Calculated properties

DFT-PBE run on In₃BSb₂P₂ in Cmm2, under 3 GPa (remark: doubtful) finished: mean density of states in a window of roughly ±0.2 eV centred on EF = 0.076 states/eV per atom
DFT-PBE run on Pb₂NbZrO₆ in P4/mmm finished: mean density of states in a window of roughly ±0.2 eV centred on EF = 0.363 states/eV per atom
DFT (LDA) run on Ti₂Ga in P6₃/mmc, under 2.5 GPa finished: mean density of states in a window of roughly ±0.2 eV centred on EF = 1.094 states/eV per atom
DFT-PBEsol run on RuCo₂Cu in C2/m, [010] axis strained by +3.6%, remaining dimensions unchanged (remark: not the ground state) finished: mean density of states in a window of roughly ±0.2 eV centred on EF = 1.516 states/eV per atom, average Fermi velocity = 2.066 10⁵ m/s, spin polarization near the Fermi level = -11.69 %, maximum site-projected spin moment = 1.305 μB, longitudinal stress in uniaxial tension (+) or compression (−) = 11.67 GPa
DFT (LDA) run on Ag₃Bi in Pmm2, constrained to the Ag₃Sb lattice finished: mean density of states in a window of roughly ±0.2 eV centred on EF = 0.280 states/eV per atom, average Fermi velocity = 10.03 10⁵ m/s
DFT-PBEsol run on Zr2V3Ni in R-3m finished: mean density of states in a window of roughly ±0.2 eV centred on EF = 1.156 states/eV per atom
DFT (LDA) run on ZrTaSe₄ in P3̄m1, constrained to the ZrPtSe₄ lattice finished: mean density of states in a window of roughly ±0.2 eV centred on EF = 0.512 states/eV per atom
DFT-r2SCAN run on B2SbN in P-4m2 finished: mean density of states in a window of roughly ±0.2 eV centred on EF = 0.348 states/eV per atom, average Fermi velocity = 6.165 10⁵ m/s
DFT-PBEsol run on Ag₅NI₂ in R3̄m finished: mean density of states in a window of roughly ±0.2 eV centred on EF = 0.192 states/eV per atom
DFT-PBEsol run on Ni₄Bi₃Sb in P6̄m2, uniaxial strain ∥ [11̄00]: +1.5% finished: mean density of states in a window of roughly ±0.2 eV centred on EF = 0.636 states/eV per atom, energy relative to the unstrained structure = 1.197 meV per atom, longitudinal stress in uniaxial tension (+) or compression (−) = 1.461 GPa
DFT-PBE run on Co₂ZrSi₂ in I4/mmm, -2% equibiaxial strain in (001) finished: mean density of states in a window of roughly ±0.2 eV centred on EF = 0.468 states/eV per atom, energy relative to the unstrained structure = 12.49 meV per atom, avg. in-plane stress (+ = tension) = -7.557 GPa
DFT-PBE run on iron platinum in R3̄m finished: mean density of states in a window of roughly ±0.2 eV centred on EF = 0.766 states/eV per atom, average Fermi velocity = 4.442 10⁵ m/s, spin polarization near the Fermi level = -51.04 %, maximum site-projected spin moment = 2.923 μB; vs lab value: FePt (P4/mmm): ordered moment 2.8 μB (for Fe)